{"formula": "RuAgO3 (ruthenium silver oxide)", "sg": "#227", "case": "+0.5% axial strain in the [111] direction", "xc": "DFT-LDA", "volume [Å³ per atom]": 12}
{"formula": "Ge2SiC", "sg": "#115", "xc": "GFN1-xTB (tight binding)", "density of states N(E) averaged over approximately E_F ± 0.2 eV [states/eV per atom]": 0.090}
{"formula": "ordered GeS1.5Se0.5", "sg": "#156", "case": "at the lattice parameters of Sn2S3Se", "xc": "LDA (VWN)", "calculated band gap E_g [eV]": 0.0}
{"formula": "wurtzite AlP", "sg": "P63mc", "case": "-2% uniaxial strain along [1-100]", "xc": "GGA-PBEsol", "remark": "without LO-TO splitting", "top zone-centre optical mode [cm-1]": 438}
{"formula": "MgSnO2 (magnesium tin oxide)", "sg": "#74", "case": "+1.5% axial strain in the [010] direction", "xc": "PBE+D3(BJ)", "volume [Å³ per atom]": 17}
{"formula": "ordered TiSe0.5Te1.5", "sg": "#164", "xc": "GGA-PBE", "density of states N(E) averaged over approximately E_F ± 0.4 eV [states/eV per atom]": 0.596}
{"formula": "rock-salt PbTe", "sg": "Fm-3m", "case": "-1.2% uniaxial strain along [001]", "xc": "GGA-PBE", "remark": "without LO-TO splitting", "top zone-centre optical mode [cm-1]": 46, "observed": "unstrained PbTe (rock salt, Fm-3m): highest zone-centre phonon = 18 cm⁻¹ (5 K, optical spectroscopy)"}
{"formula": "B2 WMo", "sg": "Pm-3m", "case": "-1.5% uniaxial strain along [111]", "xc": "PET-OMAD-S (machine-learned potential)", "volume [Å³ per atom]": 15}
{"formula": "In2GaP3", "sg": "I-4m2", "case": "-1% biaxial strain in the (110) plane", "xc": "WC", "m_h* (harmonic average over directions) [mₑ]": 0.147}
{"formula": "ordered Sn0.25Ge0.75", "sg": "#160", "case": "+2% biaxial strain in (11-20), no Poisson relaxation", "xc": "GFN1-xTB (tight binding)", "strain energy E_s [meV/atom]": 9.511, "mean in-plane normal stress in the tension-positive convention [GPa]": 2.718}
{"formula": "low quartz (silica)", "case": "biaxial ε_∥ = -1%, (0001) plane", "xc": "GGA-PBE", "calculated minimum direct band gap [eV]": 6.170, "observed": "unstrained SiO2 (P42/mnm): optical gap = 8.75 eV (single crystal, 290 K, optical absorption threshold)"}
{"formula": "Co2PtNi", "sg": "Cmmm", "case": "-2.25% uniaxial strain along [001]", "xc": "EAM (force field)", "strain energy E_s [meV/atom]": 3.360, "axial stress under uniaxial loading (tensile positive) [GPa]": -4.159}
{"formula": "PtRu3 intermetallic", "sg": "#166", "xc": "GGA-PBEsol", "density [g/cm3]": 15.02, "average distance from each atom to its closest neighbor [Å]": 2.645, "length of lattice vector a [Å]": 2.684, "c [Å]": 26.49, "Ru-site bond length averaged over the 12 nearest neighbours [Å]": 2.680}
{"formula": "ordered Ga0.5Al0.5P", "sg": "#156", "xc": "SCAN", "volume [Å³ per atom]": 21}
{"formula": "bcc Fe", "sg": "Im-3m", "xc": "GGA-PBE", "bulk modulus B_0 [GPa]": 197, "observed": "bulk modulus = 168 GPa (293 K)"}
{"formula": "ordered Ba0.8Ca0.2ZrO3", "sg": "#65", "case": "+1% axial strain in the [001] direction", "xc": "GGA-PBE", "volume [Å³ per atom]": 15}